Crystal; Space group; Method; Mean atomic volume [Å^3/atom]; expt.
Ca₄Se₅Zn; R3m; HSEsol; 31.9; -
Al₂As₆Ca₅; Pbam; r²SCAN+rVV10; 23.6; -
InLa₂O; Cmcm; DFT-r2SCAN; 24.1; -
Ba₄O₅Sr; I4/m; r²SCANh; 20.4; -
Cr₂MgSe₄; C2/m; DFT-r2SCAN; 20.9; -
Se₃Ti; P2₁/m; vdW-DF-cx; 20.6; -
α-Zn2V2O7; C2/c; DFT-r2SCAN; 13.2; Zn2V2O7 (C2/m): volume = 12.71 Å³/atom (diffraction)
FeCo3Ge; Cmcm; r²SCAN+rVV10; 11.3; -
LiCaSn; P-6m2; DFT-r2SCAN; 25.0; -
N₃Ti₃Zr; R3m; DFT-r2SCAN; 11.6; -
AgLaNi; Cmcm; DFT-PBEsol; 20.3; -
Zr2CuSb3; P-4m2; DFT-r2SCAN; 22.2; volume = 22.51 Å³/atom (diffraction)
YCo2Ga3; Cmcm; DFT-r2SCAN; 15.6; -
SrHgSn; P63mc; r²SCAN+rVV10; 28.6; -
Ca2YIr4Ge4; I-42m; DFT-r2SCAN; 19.7; -
BTaW; P4/mbm; DFT-r2SCAN; 12.9; -
Cu₂HgS₃SeSi; Pmn2₁; DFT-HSE06; 20.3; -
SSc₂Se₂; Fddd; DFT-r2SCAN; 23.2; -
Ca₂Cl₂O₂; C2/m; DFT-r2SCAN; 19.9; -
Ag₆As₅Ba₂; I4/mmm; DFT-r2SCAN; 22.7; -
LiMgNaS₂; P3m1; DFT-r2SCAN; 19.5; -
As₄Se₄Si; P-3m1; r²SCAN+D4; 22.5; -
PPtSb; Pbca; HSE06+D3; 18.5; -
Y5NiS4; C2/m; DFT-r2SCAN; 21.5; -